crystal & space group & case & functional & remark & result & expt. \\
\hline
CaI8Pb3 & - & 2D form, both in-plane lattice constants changed by +3% & r2SCAN+rVV10 & - & conduction band minimum below the vacuum level 3.72 eV & - \\
Lu2MgO4 & I4/mmm, No. 139 & - & SevenNet-l3i5 (machine-learned potential) & - & V/N 11.7 Å^3/atom & - \\
potassium trifluoromanganate & Imma, No. 74 & - & PBE+U & - & calculated lowest unoccupied minus highest occupied band energy on the Brillouin-zone sampling grid (can exceed the band gap, 0 if smaller than 0.1 eV) 4.05 eV & - \\
Ag2HgSiO4 & Pc & - & PBEsol & - & formation energy per atom -1.12 eV per atom & - \\
Mn2V4Si3Ge2 & Ibam & - & PBE & - & V/N 13.2 Å^3/atom & - \\
AlN3NbW & P-62m, No. 189 & - & PBEsol & - & D(E) averaged from about 0.4 eV below to about 0.4 eV above E_F 0.284 states/eV per atom & - \\
Ge2MnMo & P2_1, No. 4 & (001) biaxial strain, ε = +2% & WC & - & net spin moment 0.63 μ_B/atom & - \\
alpha-argentic fluoride & Pbca, No. 61 & under biaxial strain of +3% in the (001) plane, other dimensions fixed & r2SCAN+D3(BJ) & - & mean distance to the closest neighbouring atom 2.095 Å; shortest Ag–neighbor distance in the first coordination shell 2.095 Å; maximum distance from Ag to its first-shell neighbors 2.108 Å & - \\
copper iron diselenide & P3m1, No. 156 & (0001) biaxial strain, ε = +0.75% & PBEsol & - & D(E) averaged from about 0.2 eV below to about 0.2 eV above E_F 1.058 states/eV per atom; mean Fermi speed 1.882 10⁵ m/s; spin polarization ratio near the Fermi energy -38.04 %; maximum site-projected spin moment 3.077 μB & - \\
K2NbO6Ta & Pmm2, No. 25 & - & r²SCAN & - & formation energy per atom -2.89 eV per atom & - \\
AgCsO & I4/mmm, No. 139 & initial space group I-4m2 & HSE06@PBE & - & calculated direct band gap 2.904 eV & - \\
TlBPAs & R3m & - & PBEsol & - & a 3.746 Å; lattice parameter c 19.47 Å; theoretical density 6.761 g/cm³; mean distance to the closest neighbouring atom 2.149 Å; shortest As–neighbor distance in the first coordination shell 2.253 Å; maximum distance from As to its first-shell neighbors 2.253 Å & - \\
Si2CGe & Pm & +2.4% uniaxial strain along [001] & PBEsol & - & D(E) averaged from about 0.2 eV below to about 0.2 eV above E_F 0.134 states/eV per atom & - \\
Ge2SSe & - & 2D form & HSE06@PBE & - & conduction band minimum below the vacuum level 3.29 eV & - \\
ThCu2Ge2 & P4/nmm & - & PET-MAD-S 1.6 (machine-learned potential) & - & C44 30.14 GPa; isotropic Poisson ratio (VRH) 0.350; longitudinal wave velocity of the polycrystalline aggregate 4.113 km/s; polycrystalline shear wave velocity 1.973 km/s; elastic-constant Debye temperature T_D 254.5 K & - \\
AuBiCuSn & P3m1, No. 156 & - & PET-MAD-S 1.6 (machine-learned potential) & without LO-TO splitting & maximum zone-center phonon frequency (no LO-TO splitting) 184 cm^-1 & - \\
HfNb3O8 & C222, No. 21 & - & LDA & - & D(E) averaged from about 0.4 eV below to about 0.4 eV above E_F 0.426 states/eV per atom & - \\
ScSnSbS4 & - & sheet & r²SCAN & doubtful & conduction band minimum below the vacuum level 4.20 eV & - \\
Mo & Im-3m & - & r²SCAN & - & V/N 15.7 Å^3/atom & volume 15.58 Å³/atom (diffraction) \\
CaFe4MgO8 & R3m, No. 160 & - & PET-OMat-S (machine-learned potential) & - & wavenumber of the lowest-lying optical phonon at the Brillouin zone centre (negative if imaginary) 119.3 cm^-1 & - \\
CrS4Ta & - & 2D form & WC & not the ground state & net spin moment 0.45 μ_B/atom & - \\
V2RuFe & P4/mmm & +1.6% biaxial strain in the (100) plane & PBEsol & - & net spin moment 0.32 μ_B/atom & - \\
WTiO4 & Pmn21 & +2.4% shear strain between [010] and [001] & r²SCAN & doubtful: the average over energy may be far from the value at the Fermi level itself, and can even change the other way & D(E) averaged from about 0.4 eV below to about 0.4 eV above E_F 0.402 states/eV per atom & - \\
Au6BiIn2Pd & P3m1, No. 156 & - & MACE-MPA-0 (machine-learned potential) & - & V/N 22.0 Å^3/atom & - \\